Calculated properties

Crystal & Space group & Case & Functional & Remark & Result & observed \\
\hline
CsK3Au2Sb2 & Pm, no. 6 & - & MACE-MPA-0 (machine-learned potential) & without LO-TO splitting & highest zone-center phonon frequency 176 cm⁻¹ & - \\
CaCo2Si2N & I4/mmm, no. 139 & - & r²SCAN & - & density of states within about 0.2 eV of the Fermi level 0.588 states/eV per atom & - \\
Rb2PtSe2 & Immm & +2.4% biaxial strain in the (100) plane & GLLB-SC & - & computed band gap 2.06 eV & - \\
Cu3AsTe4 & I-42m & - & PET-OMat-S (machine-learned potential) & - & bulk modulus 53 GPa & - \\
Y3Ir2Zn & P4/mmm, no. 123 & - & r²SCAN & - & formation energy -0.75 eV per atom & - \\
KNaF2 & R-3m, no. 166 & - & SCAN+rVV10 & - & volume 22.1 Å³ per atom & - \\
TiTaRuAl5 & P4/mmm, no. 123 & - & HSE & doubtful: it includes the strain energy of another functional's geometry & formation energy -0.35 eV per atom & - \\
Mo2Ge & I4/mmm & - & LDA & - & volume 14.8 Å³ per atom & - \\
BaPt5 & P6/mmm, no. 191 & - & r²SCAN & - & density of states within about 0.4 eV of the Fermi level 0.646 states/eV per atom & - \\
BaCdF4 & Cmc2_1, no. 36 & - & GGA-PBEsol & - & computed band gap 3.89 eV & - \\
KBr2Cl & R-3m, no. 166 & - & mTASK & - & mean electron effective mass 1.65 electron masses & - \\
wurtzite boron monophosphide & P6_3mc, no. 186 & +0.8% [0001] uniaxial strain & PET-OMAD-S+D3(BJ) (machine-learned potential) & - & volume 11.4 Å³ per atom & unstrained BP (F-43m): volume = 11.77 Å³/atom (diffraction) \\
CsKAgSb & P2_1/m, no. 11 & (001) in-plane biaxial strain of -1.2% & HSE & - & lattice constant a 6.520 Å; lattice constant b 6.414 Å; lattice constant c 7.644 Å; density 4.342 g/cm³; mean distance to the nearest neighbour 3.217 Å; shortest distance from Cs to its first shell of neighbours 3.814 Å & - \\
InAl3P2SbAs & Amm2, no. 38 & under 1.5 GPa & GFN1-xTB (tight binding) & - & lowest optical phonon at the zone centre (negative if imaginary) -84.18 cm⁻¹ & - \\
1T-SiTe2 & P-3m1 & -2% uniaxial strain along [11-20] & optB88-vdW & - & density of states within about 0.2 eV of the Fermi level 0.470 states/eV per atom; mean Fermi velocity 4.837 10⁵ m/s; energy relative to the unstrained cell 1.587 meV/atom; uniaxial stress, positive in tension -1.109 GPa & - \\
Cu2CdVS2Se2 & Fmm2, no. 42 & in the Cu2CdSnS2Se2 lattice & r²SCAN & - & mean distance to the nearest neighbour 2.378 Å; mean distance from the V site to its 4 nearest neighbours 2.355 Å & - \\
SnSiO4 & Cmmm, no. 65 & - & r²SCAN & without LO-TO splitting & highest zone-center phonon frequency 858 cm⁻¹ & - \\
tungsten(IV) oxide & Fm-3m, no. 225 & - & r²SCAN & - & density of states within about 0.2 eV of the Fermi level 1.535 states/eV per atom; mean Fermi velocity 1.925 10⁵ m/s; Drude plasma energy (mean over directions) 4.574 eV; resistivity times mean free path, ρλ (mean over directions) 5.316 10⁻¹⁶ Ω m² & - \\
CuPt-ordered GaAlAs2 & R3m, no. 160 & (0001) in-plane biaxial strain of -1.5% & r²SCAN & - & volume 22.3 Å³ per atom & - \\
Cd2Zr3O8 & C2/m, no. 12 & -1.6% [001] uniaxial strain & BLYP & - & computed band gap 3.38 eV & - \\
V3Ta2NbC6 & P4mm & - & OFR2 & - & formation energy -0.61 eV per atom & - \\
NaICl2 & C2/c, no. 15 & under biaxial strain of +2% in the (001) plane, other dimensions fixed & PBE0 & - & computed smallest direct gap 3.454 eV; energy relative to the unstrained cell 2.138 meV/atom; mean in-plane stress, positive in tension 0.501 GPa & - \\
V5Ni & Cmmm, no. 65 & - & SevenNet-l3i5 (machine-learned potential) & - & volume 13.1 Å³ per atom & - \\
bismuth oxyselenide & I4/mmm, no. 139 & (100) in-plane biaxial strain of +2% & HSE & - & lattice constant c 12.49 Å; density 9.307 g/cm³; mean distance to the nearest neighbour 2.505 Å; shortest distance from O to its first shell of neighbours 2.301 Å; longest distance from O to its first shell of neighbours 2.334 Å; strain normal to the (100) plane -1.357 % & unstrained Bi2O2Se (I4/mmm): a = 3.891, c = 12.213 Å (diffraction) \\
MgTlBiCl6 & P312, no. 149 & - & r²SCAN & - & volume 31.2 Å³ per atom & - \\
ZrNb2Si2 & P4/mbm, no. 127 & - & GGA-PBEsol & - & elastic constant C33 301.3 GPa; elastic constant C44 126.4 GPa; Poisson's ratio (Hill average) 0.230; longitudinal speed of sound in a polycrystal 7.127 km/s; transverse speed of sound in a polycrystal 4.220 km/s; elastic Debye temperature 548.4 K & - \\
magnesium orthostannate & C2/m, no. 12 & - & r²SCAN & - & volume 12.6 Å³ per atom & - \\
BaAuIn3 & I4mm, no. 107 & - & PET-OMat-S (machine-learned potential) & - & lowest optical phonon at the zone centre (negative if imaginary) 30.88 cm⁻¹ & - \\
NaCu2VSe4 & P-42m & - & GGA-PBEsol & - & formation energy -0.58 eV per atom & - \\
Fe3Ir4Ga & P4/mmm, no. 123 & - & HSE & - & computed band gap 0.00 eV & - \\
BeCdGe2Sb4 & I-4, no. 82 & - & r²SCAN+SOC & - & computed band gap 0.00 eV & - \\
Sn2GeSi5 & P3m1, no. 156 & (0001) in-plane biaxial strain of -1.6% & OFR2 & - & volume 23.0 Å³ per atom & - \\